Calculated properties

Task: estimate the PBE+D3(BJ) result for a 2D sheet of BiSbTe3 (R3m) (N = 2 layers) (remark: doubtful).
Answer: electron affinity 4.42 eV

Q: What does r²SCAN give for BaCdAsF (P4/nmm)?
A: The calculated smallest direct gap is 1.306 eV.

Q: What does r²SCAN give for a Heusler MnNi2Sn(110) slab (Fm-3m) (slab thickness = 8.4 Å) (remark: doubtful: it includes the strain energy of another functional's geometry)?
A: The surface energy is 1.28 J/m².

Task: estimate the PBEsol result for the (100) surface of Y2AlSi2 (Immm) (12.2 Å film).
Answer: work function 3.31 eV

Task: estimate the PBEsol result for a TiSi2-type titanium digermanide(010) slab (slab thickness = 8.5 Å).
Answer: work function 4.49 eV

Task: estimate the r²SCAN result for Y substituting for Zr in HfZrO4 (I41/a) (1 in 4).
Answer: lattice constant a 5.126 Å, lattice constant c 10.43 Å, mean distance from the doped site to its 4 nearest neighbours 2.273 Å and change in volume per atom 2.598 %

Task: estimate the PBE result for an ordered In0.5Al0.5N(11-20) slab (P3m1) (slab thickness = 8.3 Å).
Answer: surface energy 1.32 J/m²

Task: estimate the HSE06@PBE result for the (010) surface plane of bismuth sulfide iodide (BiSI) (Pnma) (slab thickness = 8.3 Å).
Answer: ionization potential 6.50 eV
Experiment gives BiSI (Pnma) an ionisation energy of 6.1 eV (approximate; BiOI contamination observed on sample surface).

Task: estimate the r2SCAN+rVV10 result for neutral Sb on the Sc site (Sb_Sc) in half-Heusler ScNiSb (48-atom cell, μ_i = μ_i(pure element)).
Answer: defect formation energy 3.65 eV

Q: What does HSE06@PBE give for the (100) surface plane of cesium strontium bromide (CsSrBr3) (Pnma) (slab thickness = 4.2 Å)?
A: The calculated smallest direct gap is 4.875 eV.

Q: What does PBE give for CsKNO8I (I-4m2) (remark: doubtful: the cell and its end members may not have kept one structure)?
A: The energy of mixing from Cs2NO8I and K2NO8I in the I-4m2 structure is -0.117 meV/atom.

Task: estimate the PBEsol result for LiAg3H4F8 (R-3m).
Answer: volume 12.4 Å³ per atom

Task: estimate the PBEsol result for BaZnAsF (P4/nmm).
Answer: lattice constant a 4.202 Å and lattice constant c 9.430 Å
In experiments on it, a = 4.238, c = 9.528 Å (tetragonal ZrCuSiAs-type, 300 K, powder XRD).

Q: What does optB88-vdW give for a rhombohedral bismuth(11-20) slab (R-3m) (slab thickness = 6.9 Å)?
A: The ionization potential is 4.49 eV.

Task: estimate the r²SCAN result for ZrReSi (P31m).
Answer: lattice constant a 6.972 Å and lattice constant c 3.423 Å

Task: estimate the PBE+D3(BJ) result for a 2D sheet of ordered W0.5Mo0.5Te2 (Cm) (N = 2 layers).
Answer: cleavage energy 0.61 J/m²